A 2D sheet of rhombohedral molybdenum(IV) sulfide (3-layer slab) was studied in DFT (LDA), where its calculated direct band gap equals 1.674 eV.
Within CHGNet 0.3.0 (machine-learned potential), L12 Ag3Mg [Pm-3m] is found to have a cell volume per atom of 18.1 Å3/atom. Experiment gives Ag3Mg (Pm-3m) a volume of 17.34 Å³/atom (diffraction).
orthorhombic SiSn [No. 38] was studied in SevenNet-l3i5 (machine-learned potential), where its cell volume per atom equals 27.8 Å3/atom.
monoclinic Sb4S3Te3 [No. 8] was studied in hybrid DFT (HSE06) (remark: doubtful: the step to a band edge, which was taken from another method's bands, may not hold here), where its calculated direct band gap equals 0.175 eV.
Within DFT (r2SCAN), As substituting for Se (10-fold site) in a sheet of PdTa2S4Se2 (25% As) is found to have a near-Fermi-level density of states (DOS, window half-width ≈ 0.4 eV) of 0.215 states/eV per atom.
Within DFT (PBE), a neutral Ga-on-Al antisite (site 1 of 3) in InGa2Al3N6 [P3m1] (36-atom cell, from the pure elements) is found to have a formation energy of 1.79 eV.
Within rev-vdW-DF2, orthorhombic TiTaNbC3 (010) [No. 44] (slab thickness = 4.4 Å) (remark: doubtful: it includes the strain energy of another functional's geometry) is found to have a specific surface energy of 2.11 J/m².
Within DFT (LDA), orthorhombic In2GaP3 [No. 36] is found to have a hole eff. mass (directional harmonic avg.) of 0.175 m_e, an isotropic shear modulus μ (Hill approximation) of 39.48 GPa, a VRH-averaged elastic modulus E of 101.1 GPa, an ω_max(Γ) of the simulation cell of 368.5 cm-1, an energy relative to the composition-weighted average of GaP and InP in their P63mc forms of 5.727 meV per atom and a Poisson's ratio from the Hill-averaged bulk and shear moduli of 0.280.
Within PET-MAD-S 1.6 (machine-learned potential), tetragonal LuScP2 (110) [No. 123] (slab thickness = 10.9 Å) is found to have a specific surface energy of 0.90 J/m².
A 2D sheet of monoclinic ScInNb2S4Se4 [No. 8] (2-layer slab) was studied in r2SCAN+rVV10, where its electron work function equals 5.70 eV.
Within DFT (PBE), a 2D sheet of PdNb2SeS5 is found to have a heat of formation of -0.81 eV/atom.
Within DFT (PBE), tetragonal Y2PN [No. 123] is found to have a volumetric mass density of 4.874 g/cc, an average nearest-neighbor distance ⟨d_NN⟩ of 2.661 Å, an average nearest-neighbor distance around N (CN = 6) of 2.667 Å and an average nearest-neighbor distance around P (CN = 6) of 2.667 Å.
orthorhombic Sn3ZnO4 [No. 25] was studied in DFT (LDA) (remark: doubtful: it includes the strain energy of another functional's geometry), where its heat of formation equals -1.31 eV/atom.
Within PBE+D3, a sheet of LiInBr2I2 [P2/m] (2 layers) is found to have an ionization energy of 6.65 eV.
monoclinic FeNiGeSi (100) [No. 4] (slab thickness = 9.1 Å) was studied in DFT (PBE) (remark: doubtful), where its specific surface energy equals 1.18 J/m².
Within DFT (PBEsol), the (001) surface of β-TaNO [P21/c] (5.2 Å film) is found to have an electron affinity (EA) of 4.69 eV.
Within DFT (PBE), rutile stannic oxide (001) (slab thickness = 8.0 Å) is found to have an electron affinity (EA) of 5.78 eV. As measured, SnO2 (P42/mnm) has an electron affinity of 4.45 eV.
Within HSE06@PBE, B1 silver(I) chloride (001) (slab thickness = 14.0 Å) is found to have an electron affinity (EA) of 4.18 eV. As measured, AgCl (Fm-3m) has an electron affinity of 3 eV.
Within optB88-vdW, a 2D sheet of monoclinic HfTaSe4 [No. 10] (1 monolayer) is found to have an electron work function of 4.95 eV.
tetragonal PbSn4SeTe4 [No. 107] was studied in DFT (PBE) (remark: doubtful: the gap is so narrow that the bands may be inverted), where its average electron effective mass equals 0.47 m_e.
orthorhombic InGaS2 (100) [No. 31] (slab thickness = 5.7 Å) was studied in DFT (r2SCAN), where its specific surface energy equals 0.68 J/m².
Within DFT (r2SCAN), monoclinic Al2B3N2P3 [No. 8] is found to have a near-Fermi-level density of states (DOS, window half-width ≈ 0.4 eV) of 0.108 states/eV per atom.
A neutral Cs vacancy (12-fold site) in Cs3ScV2O8 [P-3m1] (28-atom cell, from the pure elements) was studied in DFT (PBE), where its formation energy equals 4.10 eV.
Within DFT (PBE), rhombohedral AlCu (10-10) [No. 166] (slab thickness = 6.4 Å) is found to have an average nearest-neighbor distance ⟨d_NN⟩ of 2.517 Å, a z_max − z_min of the slab's atomic positions of 5.048 Å and a minimum distance between any two atoms of 2.490 Å.